Computed values

| Crystal | Space group | System | Method | Remark | Result | observed |
|---|---|---|---|---|---|---|
| tetragonal BaZnAg2Ga | No. 107 | - | PET-OMAD-S (machine-learned potential) | - | elastic Debye temperature 179.2 K | - |
| ReFeCo | P3m1 | - | r2SCAN | - | magnetic moment 1.54 μB per atom | - |
| monoclinic Ba2Sr3CaO6 | No. 12 | - | r²SCAN+D3(BJ) | doubtful: the cell and its end members may not have kept one structure | energy of mixing from SrCaO2 and BaSrO2 in the P4/mmm structure 1.576 meV/atom | - |
| rhombohedral GaSb | No. 166 | -2% [0001] uniaxial strain | r2SCAN | - | mean transverse strain 0.411 % | - |
| orthorhombic TiMo3CN | No. 44 | - | vdW-DF-cx | - | density of states within about 0.2 eV of the Fermi level 0.499 states/eV per atom | - |
| tetragonal W3Ge | No. 123 | - | HSE06 | - | density of states within about 0.2 eV of the Fermi level 0.576 states/eV per atom; mean Fermi velocity 5.371 10⁵ m/s | - |
| tetragonal In3GaAs4 | No. 115 | (110) in-plane biaxial strain of +0.75% | HSE06 | - | computed smallest direct gap 0.459 eV | unstrained In0.75Ga0.25As (alloy, F-43m): band gap = 0.57 eV (12 K, band-to-band photoluminescence peak) |
| orthorhombic CuSi | No. 71 | at 10 gigapascals | r²SCAN+rVV10 | - | density of states within about 0.2 eV of the Fermi level 0.226 states/eV per atom | - |
| monoclinic GaAl3As2PSb | No. 6 | - | LDA+SOC | doubtful: it includes the strain energy of another functional's geometry | energy of mixing from GaAl3As3Sb and GaAl3P3Sb in the Amm2 structure 0.870 meV/atom | - |
| rutile MgF2 | P42/mnm | - | r2SCAN | - | static dielectric constant 5.1 | static permittivity = 5.5 |
| trigonal Cs2Sn2PSb | No. 156 | - | LDA | - | lowest optical phonon at the zone centre (negative if imaginary) 37.69 cm⁻¹ | - |
| MoZr2C3 | P3m1 | - | PBEsol | - | density of states within about 0.2 eV of the Fermi level 0.612 states/eV per atom; shear modulus (Hill average) 39.75 GPa; Young's modulus (Hill average) 111.1 GPa; elastic constant C11 252.7 GPa; elastic constant C12 156.9 GPa; elastic constant C13 133.4 GPa | - |
| trigonal BaBeSbH | No. 156 | - | r2SCAN | - | electron effective mass 0.67 electron masses | - |
| orthorhombic Ag2MgGeS2Se2 | No. 42 | - | PET-OMAD-S (machine-learned potential) | - | lowest optical phonon at the zone centre (negative if imaginary) 31.19 cm⁻¹ | - |
| Sr2N2Cl | C2/c | - | HSE06 | without LO-TO splitting | highest zone-center phonon 1312 cm⁻¹ | - |
| tetragonal HfZrTa2V4Ge4 | No. 107 | - | WC | doubtful: it includes the strain energy of another functional's geometry | formation energy -0.56 eV per atom | - |
| orthorhombic Ba3SrSn8 | No. 31 | - | optB88-vdW | doubtful: it includes the strain energy of another functional's geometry | energy of mixing from BaSn2 and SrSn2 in the Pnma structure -5.831 meV/atom | - |
| hexagonal LaFBr2 | No. 194 | - | HSE06+D3 | without LO-TO splitting | highest zone-center phonon 302 cm⁻¹ | - |
| cubic NaAu3TiTe4 | No. 215 | - | MS1 | - | hole mass (harmonic mean over directions) 0.272 m_e | - |
| orthorhombic Ti2WAl3 | No. 65 | - | r²SCAN+SOC | - | volume 15.6 Å³ per atom | - |
| cubic MgYPt4 | No. 216 | - | HSE06 | - | density of states within about 0.2 eV of the Fermi level 0.348 states/eV per atom; shear modulus (Hill average) 62.49 GPa; Young's modulus (Hill average) 167.6 GPa; elastic constant C11 239.0 GPa; elastic constant C12 144.2 GPa; elastic constant C44 75.17 GPa | - |
| CdAt2 | P42/nmc | - | HSE06+D3 | - | computed band gap 2.15 eV | - |
| rhombohedral Na2CaPbBr6 | No. 146 | - | LDA | doubtful | hole mass (harmonic mean over directions) 2.076 m_e | - |
| Mg6PbO8 | Fm-3m | - | r2SCAN | doubtful | hole mass (harmonic mean over directions) 1.490 m_e | - |
| monoclinic In2AlGaSbAs3 | No. 8 | - | SCAN+rVV10 | - | volume 26.7 Å³ per atom | - |
| orthorhombic CaZnO2 | No. 63 | - | PBEsol | - | lowest optical phonon at the zone centre (negative if imaginary) -55.13 cm⁻¹; mean electronic relative permittivity 4.339; long-wavelength refractive index (mean over directions) 2.083 | - |
| hexagonal LaCu2Ga3 | No. 191 | - | r2SCAN | without LO-TO splitting | highest zone-center phonon 242 cm⁻¹ | - |
| tetragonal RbSrBi | No. 129 | - | WC | - | electron effective mass 0.15 electron masses | - |
| orthorhombic Al3N2P | No. 44 | (001) in-plane biaxial strain of -1.6% | LDA | - | volume 12.7 Å³ per atom | - |
| orthorhombic VCrB2 | No. 38 | at 10 gigapascals | optB86b-vdW | - | density of states within about 0.2 eV of the Fermi level 0.543 states/eV per atom; mean Fermi velocity 3.537 10⁵ m/s | - |
| L12 PtPd3 | - | -3% biaxial strain in (001), no Poisson relaxation | optB86b-vdW | - | density of states within about 0.2 eV of the Fermi level 1.761 states/eV per atom; energy relative to the unstrained cell 41.59 meV/atom; mean in-plane stress, positive in tension -16.11 GPa | - |
| monoclinic GaAl3N3As | No. 8 | at 6 gigapascals | r2SCAN | - | lowest optical phonon at the zone centre (negative if imaginary) 108.3 cm⁻¹ | - |